PET-OMat-S (machine-learned potential) predicts that trigonal ordered Hf0.5Zr1.5AlC in P3m1 has a compression modulus of 122 GPa. PBEsol gives tetragonal lithium thiogallate in I-42d a compression modulus of 47 GPa. PET-OMAD-S (machine-learned potential) predicts that cubic CuLi2Ge in F-43m has a compression modulus of 65 GPa. PBEsol gives hexagonal Zn3Li in P63/mmc a compression modulus of 72 GPa. PBEsol gives khatyrkite (CuAl2) (under an applied pressure of 3 GPa) a compression modulus of 122 GPa. In experiments on CuAl2 (I4/mcm) at ambient pressure, the bulk modulus is 117 GPa (powder, equation of state fit). PET-OMAD-S (machine-learned potential) predicts that rhombohedral TlNaO2 in R-3m has a compression modulus of 78 GPa. r²SCAN predicts that WIrGe2 in Fm-3m has a compression modulus of 229 GPa. PBEsol predicts that rhombohedral BiNaSe2 in R-3m has a compression modulus of 38 GPa. PET-OMAD-S (machine-learned potential) predicts that FeB-type lanthanum monosilicide has a compression modulus of 66 GPa. PBEsol predicts that CoCuIn2 in Fm-3m has a compression modulus of 127 GPa. PET-MAD-S 1.6 (machine-learned potential) gives TiAgAl2 in P-6m2 a compression modulus of 94 GPa. PET-OMAD-S (machine-learned potential) gives RuNbSb half-Heusler a compression modulus of 167 GPa.